rhombohedral lutetium oxide(0001) surface (space group R-3c), 9.8 Å slab; HSE03; valence band maximum below the vacuum level 4.21 eV
monoclinic GeSi₅(001) surface (space group P2/c), slab thickness 12.3 Å, H-passivated; LDA; conduction band minimum below the vacuum level 4.09 eV
Cu3Au-type PtCu₃, Sc_Cu, on 1 of 24 sublattice sites; r²SCAN+D3(BJ)+SOC; N(E) within ~0.4 eV of E_F 0.339 states/eV per atom
trigonal Co₆Pd (space group P-3m1); HSEsol; N(E) within ~0.4 eV of E_F 0.234 states/eV per atom; spin polarization near E_F -7.40 %; maximum atom-resolved spin moment 2.269 μ_B
CaSnO3 (space group R-3), (11-20) surface, 11.0 Å film; GGA-PBEsol; valence band maximum below the vacuum level 6.35 eV [expt.: CaSnO3 (Pnma): ionisation energy = 8.305 eV (film, 12 nm, in situ UPS)]
Cu3Si2 (space group R-3m); r²SCAN+D4; cell volume per atom 12.0 Å^3/atom
tetragonal PtPb₂(100) surface (space group I4/mcm), 13.9 Å slab; r²SCAN; N(E) within ~0.2 eV of E_F 0.449 states/eV per atom
Mn3Pt2Ni5 (space group Pmmm), (110) surface, 4.2 Å film; HSE; N(E) within ~0.2 eV of E_F 0.241 states/eV per atom; spin polarization near E_F -7.57 %; maximum atom-resolved spin moment 4.221 μ_B
orthorhombic Cd₃STe₂ (space group Imm2), neutral Liᵢ, 30-site supercell; r²SCAN; maximum host-atom displacement 0.152 angstrom
Zn7S4Se3 (space group R3), neutral S vacancy (site 2 of 2), 28-atom cell; r²SCAN; theoretical maximum bandgap in the neighbourhood of the Fermi energy 2.401 eV; theoretical electronic gap between occupied and empty levels 2.401 eV
hexagonal YRu₃AlSn (space group P-6m2), Cd_Al, on 1 of 6 sublattice sites; r²SCAN; N(E) within ~0.4 eV of E_F 1.091 states/eV per atom
La2PtGe3 (space group Pmm2), Sr substituting for La (next to 8 Ge and 4 Pt), 1 in 8; WC; N(E) within ~0.4 eV of E_F 0.461 states/eV per atom
SrCaLaFe3O9 (space group P3m1); r²SCAN; N(E) within ~0.4 eV of E_F 0.228 states/eV per atom; spin polarization near E_F -14.82 %; maximum atom-resolved spin moment 3.435 μ_B
monoclinic Nb₄MoGe₃ (space group C2/c), neutral Ge_Mo, 32-site supercell; HSE; N(E) within ~0.4 eV of E_F 0.430 states/eV per atom
tetragonal TiIr₂In (space group I4/mmm), Hf_Ti, Hf doping level: 12.5%; r²SCAN; unit-cell parameter a 4.211 angstrom; length of lattice vector c 7.144 angstrom; average distance from the impurity site to the 12 nearest atoms 2.865 angstrom; change in cell volume per atom 0.948 %
hexagonal Mg₅Ni (space group P-62m), Pt_Ni, on 1 of 6 sublattice sites; HSE12; N(E) within ~0.4 eV of E_F 0.302 states/eV per atom
tetragonal CaPd₂GeSi (space group P4/nmm), neutral Vac_Ca, 30-atom supercell, referenced to the pure elements; optB88-vdW (remark: doubtful: it includes the strain energy of another functional's geometry); E_f 3.36 eV
monoclinic InAlGa₃BP₆ (space group Cm); r²SCAN; cell volume per atom 19.6 Å^3/atom
tetragonal WPtNi (space group I4mm); HSE (remark: doubtful: it includes the strain energy of another functional's geometry); formation energy per atom -0.08 eV per atom
Sn2Ge5C (space group P1); GFN1-xTB (tight binding); cell volume per atom 22.2 Å^3/atom
ScZrSe3 (space group P-6c2); GGA-PBEsol; cell volume per atom 23.2 Å^3/atom
copper molybdate-III (space group P-1), F_O (next to 1 Cu and 1 Mo), on 1 of 16 sublattice sites; LDA (remark: not the ground state); theoretical maximum bandgap in the neighbourhood of the Fermi energy 0.954 eV; theoretical electronic gap between occupied and empty levels 0.000 eV
tetragonal Sc₂NiAl₈ (space group P4/mmm), Zr_Sc, on 1 of 8 sublattice sites; GGA-PBEsol; N(E) within ~0.4 eV of E_F 0.331 states/eV per atom
La5Ir2Zn5 (space group C2/m), (100) surface, 17.2 Å film; BLYP; N(E) within ~0.2 eV of E_F 0.880 states/eV per atom
orthorhombic Hf₄SiC₂ (space group Cmcm); LDA; N(E) within ~0.4 eV of E_F 0.419 states/eV per atom
hexagonal W₂Fe₃P(10-10) surface (space group P6₃/mmc), 4.1 Å slab; GGA-PBEsol; surface formation energy 3.54 J/m²
cubic Ta₄Pt₄Al₃In (space group P-43m); HSE; harmonic mean of the directional hole effective masses 0.250 mₑ; isotropic shear modulus μ (Hill approximation) 89.34 GPa; E_Hill 231.6 GPa; energy relative to the composition-weighted average of TaPtAl and TaPtIn in their F-43m forms 4.968 meV atom⁻¹; Poisson's ratio (Voigt–Reuss–Hill average) 0.296; v_L (polycrystal) 4.946 km s⁻¹
TiAl2 (space group I4/mmm), neutral Ti vacancy, 27-atom cell; GGA-PBEsol; N(E) within ~0.4 eV of E_F 0.674 states/eV per atom
tetragonal Ag₃Cu₂(110) surface (space group P4mm), 6.1 Å slab; HSE; theoretical band-gap energy 0.00 eV
orthorhombic GaAl₅P₃Sb₃ (space group Pmm2), neutral Vac_Al (next to 4 P), 24-atom supercell, referenced to the pure elements; r²SCAN; E_f 4.66 eV
Ti3FeN (space group Cmcm); GGA-PBEsol; lowest optical phonon frequency at Γ (imaginary shown as negative) 146.7 1/cm
tetragonal Rb₂SiH₅F(100) surface (space group I4mm), 5.7 Å slab; HSE; slab thickness between the outermost nuclei 4.862 angstrom; minimum atomic pair distance r_min 1.568 angstrom